First-principles data

VASP (PBE) run on SH/Si(111) (remark: counted from the hydrogen-terminated face) finished: change in surface stress (Δf) = -0.289 N/m
r2SCAN+rVV10 run on Li4Sc5Po6Te4 (P-3m1), (0001) facet finished: work function φ = 6.13 eV
r2SCAN+rVV10 run on BaCuAu (P63/mmc) finished: atomic volume = 25.9 Å^3/atom
r2SCAN run on DyPtAs (P63/mmc) finished: crystallographic density D_x = 11.96 g/cm³, signed distance to the hull of all other phases (positive above) = -19 meV/atom, DOS at E_F = 0.22 per eV per atom
r2SCAN+rVV10 run on PbGeTe2 (R3m) finished: formation energy = -0.23 eV per atom
r2SCAN run on Si: the Si(001) surface with 1 C, 1 O and 1 H added, structure 6879d3 finished: energy referenced to the starting point = -0.38 eV
r2SCAN run on CuAu-type MgIn finished: crystallographic density D_x = 5.09 g/cm³, signed distance to the hull of all other phases (positive above) = -10 meV/atom, E_coh = 2.19 eV per atom, DOS at E_F = 0.36 per eV per atom
Our DFT code (r2SCAN) run on Bi in the Ge(001) surface at a strain of −1.5% and Br chemical potential Δμ = −0.45 eV finished: excess surface free energy per unit area = 0.678 J m⁻², clearing chemical potential = -0.852 eV, margin to a phase boundary = 0.35 eV, E_seg = -2.35 eV
PBE run on Mo, (321) facet finished: work function φ = 4.19 eV [experimental value: work function 4.14 eV ((321) face, relative to emitter average, field emission)]
r2SCAN run on CsAlSiO4 (F-43m) finished: atomic volume = 16.8 Å^3/atom [experimental value: CsAlSiO4 (Pna21): volume 16.22 Å³/atom (diffraction)]
r2SCAN run on Co2PtCu (P-3m1) finished: atomic volume = 12.3 Å^3/atom
r2SCAN run on Na3BaYO4 (Cm) finished: formation energy = -2.36 eV per atom